Simulation summary

Rb2PdSSe (space group Imm2) by r²SCAN => cell length a 3.725 Å, b-axis length 10.01 Å, c-axis lattice parameter 7.521 Å, ρ_calc 4.599 g/cm^3, mean nearest-neighbour distance 2.817 Å
orthorhombic NbNiSi (space group Imma, #74) by r²SCAN => cell length a 4.773 Å, b-axis length 4.892 Å, c-axis lattice parameter 6.676 Å, ρ_calc 7.656 g/cm^3, mean nearest-neighbour distance 2.512 Å
trigonal KLiPdCl6 (space group P312, #149), (11-20) biaxial strain, ε = -2.4% by r²SCAN => cell length a 6.250 Å, c-axis lattice parameter 6.777 Å, ρ_calc 2.586 g/cm^3, mean nearest-neighbour distance 2.431 Å, shortest bond length from Cl to its first coordination sphere 2.328 Å, maximum first-shell Cl–neighbour separation r_max 2.559 Å
SiC (space group P3m1), +3% uniaxial strain along [11-20] by HSE => cell length a 3.082 Å, c-axis lattice parameter 12.54 Å, ρ_calc 3.172 g/cm^3, mean nearest-neighbour distance 1.884 Å, shortest bond length from C to its first coordination sphere 1.883 Å, maximum first-shell C–neighbour separation r_max 1.908 Å [expt.: unstrained SiC (6H, P63mc): density 3.21 g/cm³]
orthorhombic NbAuAg (space group Cmme, #67) by r²SCAN => cell length a 3.834 Å, b-axis length 4.204 Å, c-axis lattice parameter 13.03 Å, ρ_calc 12.58 g/cm^3, mean nearest-neighbour distance 2.845 Å
orthorhombic SrPdAuSi2 (space group F222, #22) by r²SCAN => cell length a 6.179 Å, b-axis length 6.191 Å, c-axis lattice parameter 9.987 Å, ρ_calc 7.775 g/cm^3, mean nearest-neighbour distance 2.647 Å, average bond length from Si to its 5 closest atoms 2.514 Å
AuAgIn2O4 (space group P-6m2), at 4 GPa by r²SCAN => cell length a 3.258 Å, c-axis lattice parameter 12.47 Å, ρ_calc 8.672 g/cm^3, mean nearest-neighbour distance 2.079 Å, average distance from the Ag site to its 2 nearest neighbors 2.065 Å
trigonal Sr2TeI2 (space group P-3m1, #164), (0001) biaxial strain, ε = +2% by HSE06+D3 => cell length a 4.852 Å, c-axis lattice parameter 10.79 Å, ρ_calc 4.202 g/cm^3, mean nearest-neighbour distance 3.311 Å, shortest bond length from Sr to its first coordination sphere 3.294 Å, maximum first-shell Sr–neighbour separation r_max 3.380 Å
Ta4NiIr7 (space group C2/m), +1% biaxial strain in the (001) plane by r²SCAN => cell length a 7.949 Å, b-axis length 7.686 Å, c-axis lattice parameter 6.266 Å, ρ_calc 19.46 g/cm^3, mean nearest-neighbour distance 2.699 Å, shortest bond length from Ni to its first coordination sphere 2.695 Å
orthorhombic plumbous oxide (PbO) (space group Pnma, #62), (100) biaxial strain, ε = -3% by r2SCAN+rVV10 => cell length a 12.31 Å, b-axis length 3.390 Å, c-axis lattice parameter 3.459 Å, ρ_calc 10.27 g/cm^3, mean nearest-neighbour distance 2.225 Å, shortest bond length from Pb to its first coordination sphere 2.225 Å [expt.: unstrained PbO (red, tetragonal, P4/nmm): density 9.28 g/cm³ (293 K)]
orthorhombic Hf2TiZr6Ag3 (space group Cmmm, #65), (001) biaxial strain, ε = +3% by r²SCAN => cell length a 4.588 Å, b-axis length 13.78 Å, c-axis lattice parameter 8.102 Å, ρ_calc 8.271 g/cm^3, mean nearest-neighbour distance 3.035 Å, shortest bond length from Ti to its first coordination sphere 3.079 Å
monoclinic Ba6Se3TeS2 (space group C2/m, #12), (001) biaxial strain, ε = -2% by r²SCAN => cell length a 14.53 Å, b-axis length 6.539 Å, c-axis lattice parameter 9.515 Å, ρ_calc 4.852 g/cm^3, mean nearest-neighbour distance 3.221 Å, shortest bond length from Se to its first coordination sphere 3.266 Å
Co5Ti (space group Amm2) by r²SCAN (remark: doubtful) => cell length a 4.042 Å, b-axis length 7.627 Å, c-axis lattice parameter 4.411 Å, ρ_calc 8.366 g/cm^3, mean nearest-neighbour distance 2.476 Å, average bond length from Ti to its 12 closest atoms 2.553 Å
monoclinic Bi2Se2Te (space group Cm, #8) by r2SCAN+D3(BJ) => cell length a 7.314 Å, b-axis length 4.222 Å, c-axis lattice parameter 10.29 Å, ρ_calc 7.569 g/cm^3, mean nearest-neighbour distance 2.970 Å, average bond length from Bi to its 6 closest atoms 3.016 Å [expt.: Bi2Se2Te (skippenite, R-3m): density 7.94 g/cm³ (calculated from X-ray cell)]
monoclinic In5P2As2Sb (space group Cm, #8) by r²SCAN => cell length a 14.35 Å, b-axis length 4.323 Å, c-axis lattice parameter 10.59 Å, ρ_calc 5.279 g/cm^3, mean nearest-neighbour distance 2.604 Å, conventional unit cell angle β 119.6 °
orthorhombic carbon bisulfide (CS2) (space group Cmce, #64), under 6 GPa by HSE06+D3 => cell length a 5.469 Å, b-axis length 4.898 Å, c-axis lattice parameter 8.501 Å, ρ_calc 2.220 g/cm^3, mean nearest-neighbour distance 1.537 Å, shortest bond length from C to its first coordination sphere 1.537 Å [expt.: CS2 (Cmce): a = 6.344, b = 5.524, c = 8.997 Å (single crystal, 143 K, single-crystal X-ray diffraction, on the paper's own axes); CS2 (Cmce) at ambient pressure: density 1.554 g/cm³]